First-principles data

Bi substituting for Sn in Sn3SiGe5C9 (space group P31m) (1 in 6) was studied in PBEsol, where its lattice parameter a equals 5.773 Å, its c-axis lattice parameter equals 8.261 Å, its average distance from the impurity site to the 4 nearest atoms equals 2.238 Å and its atomic volume change ΔΩ/Ω$_0$ equals 1.142 %. Zn substituting for Pt in Pt2Si3 (space group P63/mmc) (1 in 12) was studied in PBE, where its lattice parameter a equals 3.950 Å, its c-axis lattice parameter equals 12.09 Å, its average distance from the impurity site to the 8 nearest atoms equals 2.594 Å and its atomic volume change ΔΩ/Ω$_0$ equals 0.413 %. A cadmium substitutional on indium (Cd$_{\mathrm{In}}$) (site 2 of 5) in Ag$_4$BiIn$_7$ (space group Amm2) (14.3% Cd) was studied in r2SCAN (remark: doubtful: the k-mesh, or the interpolation on it, may be too coarse), where its lattice parameter a equals 9.912 Å, its unit cell dimension b equals 5.634 Å, its c-axis lattice parameter equals 9.785 Å and its average distance from the impurity site to the 15 nearest atoms equals 3.405 Å. Within PBEsol, an iodine substitutional on bromine (I$_{\mathrm{Br}}$) in Bi$_2$BrO$_4$Y (space group P4/mmm) (1 in 4) is found to have a lattice parameter a of 3.870 Å, a c-axis lattice parameter of 9.216 Å, an average distance from the impurity site to the 20 nearest atoms of 3.673 Å and an atomic volume change ΔΩ/Ω$_0$ of 1.687 %. Na$_3$Sn (space group I4/mmm) was studied in PBEsol, where its lattice parameter a equals 4.790 Å, its c-axis lattice parameter equals 9.550 Å, its crystal density equals 2.844 g/cm^3, its mean nearest-neighbor separation equals 3.382 Å and its shortest interatomic distance d$_{min}$ equals 3.382 Å. Zn substituting for Cd in spinel CdAl2O4 (space group Fd-3m) (1 in 8) was studied in PBE, where its lattice parameter a equals 8.440 Å, its average distance from the impurity site to the 4 nearest atoms equals 2.001 Å and its atomic volume change ΔΩ/Ω$_0$ equals -1.230 %. An antimony substitutional on molybdenum (Sb$_{\mathrm{Mo}}$) (next to 6 Se) in MoSeTe (space group P-6m2) (1 in 8) was studied in rev-vdW-DF2, where its lattice parameter a equals 3.517 Å, its c-axis lattice parameter equals 13.29 Å, its average distance from the impurity site to the 6 nearest atoms equals 2.734 Å and its atomic volume change ΔΩ/Ω$_0$ equals 3.974 %. In the lab, CuGaS2 (gallite, I-42d) shows a density of 4.4 g/cm³. Within PBEsol, CuGaS$_2$ (space group P3m1) is found to have a lattice parameter a of 3.731 Å, a c-axis lattice parameter of 6.137 Å, a crystal density of 4.430 g/cm^3, a mean nearest-neighbor separation of 2.231 Å and a shortest interatomic distance d$_{min}$ of 2.199 Å. A gallium substitutional on gold (Ga$_{\mathrm{Au}}$) in AuGeLi$_2$ (space group F-43m) (1 in 8) was studied in r2SCAN, where its lattice parameter a equals 6.169 Å, its average distance from the impurity site to the 8 nearest atoms equals 2.694 Å and its atomic volume change ΔΩ/Ω$_0$ equals -0.080 %. Al$_3$As$_7$Ga$_4$ (space group Cm) was studied in PBEsol, where its lattice parameter a equals 6.967 Å, its unit cell dimension b equals 4.024 Å and its c-axis lattice parameter equals 23.09 Å. Within PBE, Be$_4$CdSSe$_4$ (space group Imm2) is found to have a lattice parameter a of 3.738 Å, a unit cell dimension b of 18.75 Å and a c-axis lattice parameter of 5.367 Å. NbO$_4$Ti (space group I-4m2) was studied in PBEsol, where its lattice parameter a equals 3.903 Å, its c-axis lattice parameter equals 9.551 Å, its crystal density equals 4.675 g/cm^3, its mean nearest-neighbor separation equals 1.988 Å and its shortest interatomic distance d$_{min}$ equals 1.987 Å. A copper substitutional on manganese (Cu$_{\mathrm{Mn}}$) in FeMnO$_6$Sr$_2$ (space group Fm-3m) (1 in 4) was studied in PBE, where its lattice parameter a equals 7.716 Å, its average distance from the impurity site to the 6 nearest atoms equals 2.010 Å and its atomic volume change ΔΩ/Ω$_0$ equals 0.155 %. ordered ZnS$_{0.5}$Se$_{0.5}$ (space group P3m1) was studied in PBE, where its lattice parameter a equals 3.949 Å and its c-axis lattice parameter equals 12.94 Å. Measurements on Ga2Se3 (Cc) find a = 6.661, b = 11.652, c = 6.649 Å (X-ray powder diffraction, on the paper's own axes). Within PBE, beta-Ga$_2$Se$_3$ is found to have a lattice parameter a of 6.810 Å, a unit cell dimension b of 11.98 Å, a c-axis lattice parameter of 6.774 Å, a crystal density of 4.773 g/cm^3, a mean nearest-neighbor separation of 2.425 Å and a conventional unit cell angle β of 108.6 deg. A sheet of Mo2Se3Te was studied in r2SCAN, where its lattice parameter a equals 3.378 Å, its unit cell dimension b equals 5.841 Å, its mean nearest-neighbor separation equals 2.563 Å, its vertical height h between the lowest and highest atoms equals 3.523 Å and its mean bond length at the Mo site for 6-fold coordination equals 2.582 Å.